Calculated properties

compound; space group; system; method; volume [Å³/atom]; expt.
tetragonal Zr4CN2; No. 139; -; LDA; 13.6; -
orthorhombic CSi7; No. 38; -; PET-OMat-S (machine-learned potential); 17.6; -
triclinic Na2ZnSnO4; No. 2; -; MACE-MPA-0+D3(BJ) (machine-learned potential); 11.6; -
perovskite KZnF3; Pm-3m; -2.25% uniaxial strain along [001]; PET-OMat-S (machine-learned potential); 14.0; unstrained KZnF3 (Pm-3m): volume = 13.29 Å³/atom (diffraction)
tetragonal NbSiC2; No. 115; -; GGA-PBE; 12.5; -
33R-SiC; -; under uniaxial strain of -0.8% in the [0001] direction; PET-OMAD-S+D3(BJ) (machine-learned potential); 10.1; unstrained SiC (P3m1): volume = 10.34 Å³/atom (diffraction)
NaSbS2; R-3m; -; MACE-MPA-0 (machine-learned potential); 23.5; NaSbS2 (P-1): volume = 23.95 Å³/atom (diffraction)
CsGeCl3; R3m; -; GGA-PBEsol; 29.5; -
WMoS4; Cm; -1.2% biaxial strain in the (100) plane; PBE+D3(BJ); 17.0; -
tetragonal Co6PtPd; No. 123; -; GGA-PBEsol; 11.6; -
tetragonal Ba2TiNbO6; No. 123; -; GGA-PBE; 13.6; -
Ti; Im-3m; -; WC; 16.7; volume = 17.68 Å³/atom (298 K, diffraction)
monoclinic GeSi5; No. 12; under uniaxial strain of -1% in the [001] direction; GFN1-xTB (tight binding); 22.3; -
cubic MgAl2; No. 227; (001) biaxial strain, ε = +0.75%; GGA-PBEsol; 18.6; -
CuSn3O4; P4mm; -; rev-vdW-DF2; 16.8; -
trigonal K2Sb2TiS6; No. 147; -; MACE-MPA-0 (machine-learned potential); 26.7; -